DFT results

We ran GFN1-xTB (tight binding) on boron arsenide (space group P6₃/mmc) and found that its volume is 17 Å3/atom. When BAs (F-43m) is measured, the volume is 13.63 Å³/atom (diffraction).

We ran DFT (PBEsol) on ordered Ge₂.₅Si₀.₅N₄ (space group R3̄m) and found that its volume is 10 Å3/atom.

We ran DFT-LDA on CdZnAsI (space group R3m) (-3% biaxial strain in the (0001) plane) and found that its volume is 27 Å3/atom.

When sodium niobate (space group Pna2₁) is calculated with PET-OMat-S+D3(BJ) (machine-learned potential), the volume is 12 Å3/atom. As measured, NaNbO3 (Pbcm) has a volume of 11.92 Å³/atom (diffraction).

We ran DFT (PBE) on Zr₂TiSe₆ (zirconium titanium selenide) (space group P3̄m1) and found that its volume is 22 Å3/atom.

We ran DFT (PBEsol) on ZrPtSi (zirconium platinum silicide) (space group Pnma) (+2.25% biaxial strain parallel to (001)) and found that its volume is 17 Å3/atom. Measurements on unstrained ZrPtSi (Pnma) find a volume of 16.17 Å³/atom (295 K, diffraction).

We ran DFT (PBEsol) on CsCl-type MgY and found that its volume is 27 Å3/atom. As measured, it has a volume of 27.20 Å³/atom (diffraction).

When PbZnSe₂ (lead zinc selenide) (space group Cm) is calculated with DFT-LDA, the volume is 26 Å3/atom.

We ran DFT (PBE) on I1 Mn2 P1 (space group Cm) (uniaxially strained by -2% along [100]) and found that its volume is 20 Å3/atom.

When Co₂Ni₃Al₅ intermetallic (space group Cmmm) is calculated with PET-OMat-S (machine-learned potential), the volume is 12 Å3/atom.

When Mo1 S4 Se4 W3 (space group Pmm2) (-2% biaxial strain parallel to (010)) is calculated with PBE+D3(BJ), the volume is 18 Å3/atom.

We ran SevenNet-l3i5 (machine-learned potential) on LuScTi2O7 (space group C2/m) and found that its volume is 14 Å3/atom.

We ran PET-OMat-S (machine-learned potential) on WTiSi₂ (tungsten titanium silicide) (space group Imm2) (uniaxially strained by +1% along [001]) and found that its volume is 15 Å3/atom.

We ran DFT (PBEsol) on TaV₃O₈ (tantalum vanadium oxide) (space group Amm2) and found that its volume is 12 Å3/atom.

When KScPb₂Se₆ (potassium scandium lead selenide) (space group Amm2) is calculated with DFT (PBEsol), the volume is 32 Å3/atom.

When B5 Ga1 N5 P1 (space group P3m1) (-1.2% biaxial strain parallel to (0001)) is calculated with DFT (PBE), the volume is 8 Å3/atom.

We ran DFT (PBEsol) on InAlO3 (space group R3c) (+1% uniaxial strain along [1-100]) and found that its volume is 10 Å3/atom.

We ran PET-OMAD-S (machine-learned potential) on NbWMo₂ intermetallic (space group Pm) (-2% biaxial strain parallel to (001)) and found that its volume is 16 Å3/atom.

When ordered Cd₀.₈Hg₀.₂Se (space group I4̄m2) is calculated with rSCAN, the volume is 29 Å3/atom.

We ran PET-MAD-S 1.6 (machine-learned potential) on ordered PtSn₀.₅Si₀.₅ (space group Pmc2₁) and found that its volume is 18 Å3/atom.

When PdPt3Ge2Si2 (space group Pm) is calculated with revPBE, the volume is 16 Å3/atom.

We ran DFT-LDA on Sr₂HfTiO₆ (strontium hafnium titanium oxide) (space group I4/m) and found that its volume is 12 Å3/atom.

When TaCu₂ intermetallic (space group Fd3̄m) is calculated with PET-OMat-S (machine-learned potential), the volume is 14 Å3/atom.

When AuCdIn₈ intermetallic (space group C222) is calculated with DFT (PBEsol), the volume is 25 Å3/atom.